DFT results

Ba<sub>2</sub>SnTiO<sub>6</sub> (space group P4/mmm, #123), starting from the P4/mmm structure / MACE-MPA-0 (machine-learned potential) / volume 13.8 Å³ per atom
h-BN, uniaxially strained by -2.4% along [11-20], zero transverse strain / GFN1-xTB (tight binding) (remark: without LO-TO splitting) / highest Γ-point phonon frequency 1339 cm^-1 [expt.: unstrained BN (hexagonal, AA' stacking, P63/mmc): highest zone-centre phonon 1367 cm⁻¹ (infrared spectroscopy)]
ThTi<sub>2</sub>O<sub>6</sub> (space group C2/m, #12), +2% [001] uniaxial strain / HSE03 / computed lowest direct bandgap 4.664 eV
NbWO<sub>5</sub> (space group Amm2, #38), +2.4% (001) biaxial strain / PBEsol / longest center-to-vertex distance in the Nb coordination polyhedron 2.014 Å / ε<sub>zz</sub> (z normal to the (001) plane) -1.825 %
LaCoCuSi2 (space group I-4m2) / PBEsol / near-Fermi-level density of states (DOS, window half-width ≈ 0.2 eV) 0.702 states/eV per atom / spin polarisation near the Fermi level -22.49 % / maximum spin magnetic moment on a single atom 0.528 μ_B
ordered Mg<sub>0.75</sub>Zn<sub>0.25</sub>S (space group R-3m, #166), under 6 GPa pressure / r2SCAN / computed VBM–CBM gap 2.40 eV
LaLuIn<sub>2</sub>O<sub>6</sub> (space group I-42m, #121) / PBEsol / harmonic mean of the directional hole effective masses 0.787 mₑ
2H-WTe<sub>2</sub> (space group P6<sub>3</sub>/mmc, #194), +0.75% (0001) biaxial strain / rev-vdW-DF2 / computed lowest direct bandgap 0.931 eV
rock-salt LiCl (space group Fm-3m, #225), +4.5% (110) biaxial strain / LDA / volume 16.3 Å³ per atom [expt.: unstrained LiCl (Fm-3m): volume 17.00 Å³/atom (diffraction)]
PtPbSTe (space group R3m, #160) / MACE-MPA-0 (machine-learned potential) / stiffness matrix element C44 8.70 GPa / ν (Hill average) 0.420 / polycrystalline longitudinal sound velocity 2.673 km/s / speed of sound (shear waves, polycrystal) 0.995 km/s / Θ<sub>D</sub> (elastic) 116.0 K
wadsleyite (Mg<sub>2</sub>SiO<sub>4</sub>), +1% [001] uniaxial strain / PBEsol / effective mass of electrons 0.39 mₑ
Cu<sub>2</sub>ZnPbS<sub>4</sub> (space group I-42m, #121) / PET-OMAD-S (machine-learned potential) / volume 20.1 Å³ per atom
ordered Ba<sub>0.5</sub>Sr<sub>0.5</sub>TiO<sub>3</sub> (space group Amm2, #38) / r2SCAN / computed lowest direct bandgap 2.637 eV [expt.: Ba0.5Sr0.5TiO3 (alloy, Pm-3m): smallest direct gap 3.96 eV (film, optical transmittance)]
MnNiF<sub>4</sub> (space group Cmmm, #65) / PBEsol / lowest optical phonon frequency at Γ (imaginary shown as negative) 65.86 cm^-1
InAl5PAs5 (space group Cm) / GFN1-xTB (tight binding) / Θ<sub>D</sub> (elastic) 287.8 K
Mg4Sn3SiP8 (space group P3m1) / PBE / ΔE<sub>f</sub> -0.26 eV/atom